As measured, Cd0.5Zn0.5S0.5Se0.5 (wurtzite, P63mc) has a band gap of 2.45 eV (film, 300 K, optical transmission). CdZnSSe (space group P-4m2) was studied in RS-DDH+SOC, where its calculated band-gap energy equals 2.09 eV.
Ti3NbCN3 (space group P4mm) was studied in PET-MAD-S 1.6 (machine-learned potential) (remark: without LO-TO splitting), where its highest Γ-point phonon frequency equals 635 1/cm.
Within DFT-LDA, rubidium(I) oxide (Rb2O) (space group #136) (remark: without LO-TO splitting) is found to have a highest Γ-point phonon frequency of 275 1/cm.
Within WC, ordered BSi0.5Ge1.5P (space group #5) is found to have a calculated band-gap energy of 0.35 eV.
Within r²SCAN, Ag2SnH6 (space group #164) is found to have a crystallographic density Dx of 4.621 g/cm^3, a mean nearest-neighbor separation of 1.791 angstrom, a unit-cell edge length a of 5.654 angstrom, a c of 4.420 angstrom and a ⟨d⟩ from the Ag site to its 12 NNs of 3.037 angstrom.
Ti2PtNiAl2 (space group #187) was studied in GGA-PBEsol, where its incompressibility equals 159 GPa.
Within MACE-MPA-0 (machine-learned potential), La6MnZnN2 (space group #139) ((110)-plane biaxial strain: +1.2%) (remark: without LO-TO splitting) is found to have a highest Γ-point phonon frequency of 262 1/cm.
Within PET-OMat-S (machine-learned potential), Ru3PtNi2 (space group P3m1) is found to have an E_f of 0.06 eV per atom.
SrGdAu2Ga2 (space group #164) was studied in r²SCAN, where its E_f equals -0.79 eV per atom.
Within r²SCAN, Li2GeSe2Te (space group #44) ((001)-plane biaxial strain: +1.5%) is found to have an energy difference ΔE with respect to the unstrained lattice of 1.607 meV atom⁻¹ and a mean in-plane stress σ∥ (positive = tensile) of 0.657 GPa.
Within HISS, NaAgCdSiTe4 (space group #82) (fixed NaAgZnSiTe4 cell) (remark: without LO-TO splitting) is found to have a highest Γ-point phonon frequency of 391 1/cm.
B6AsP3Sb2 (space group #1) was studied in GGA-PBEsol, where its direction-averaged hole mass mh (harmonic mean) equals 0.270 m_e, its Hill shear modulus equals 124.5 GPa, its E_Hill equals 288.1 GPa, its ω_max(Γ) of the simulation cell equals 775.8 1/cm, its alloy formation enthalpy from the Imm2 parent compounds B3As2Sb and B3P2Sb equals 2.853 meV atom⁻¹ and its Hill-averaged Poisson ratio equals 0.157.
Within SevenNet-l3i5 (machine-learned potential), Zr4Cu3PdAl4 (space group #10) is found to have a polycrystalline transverse sound velocity of 2.949 km/s and a Debye temperature ΘD from the average sound velocity of 383.8 K.
delafossite silver aluminium oxide (space group #166) (+1.5% biaxial (10-10) strain at constant perpendicular cell length) was studied in HSE, where its calculated smallest valence-to-conduction band gap at the same k-point equals 4.191 eV.
B2 MnPd (space group #221) ((001)-plane biaxial strain: +2.4%) was studied in r²SCAN (remark: not the ground state), where its lowest q = 0 optical phonon frequency ν_opt (minus sign if imaginary) equals 192.4 1/cm.
Within vdW-DF2, BaLuO6Br (space group #149) (at a pressure of 3 GPa) is found to have an atomic volume of 16.3 Å³/atom.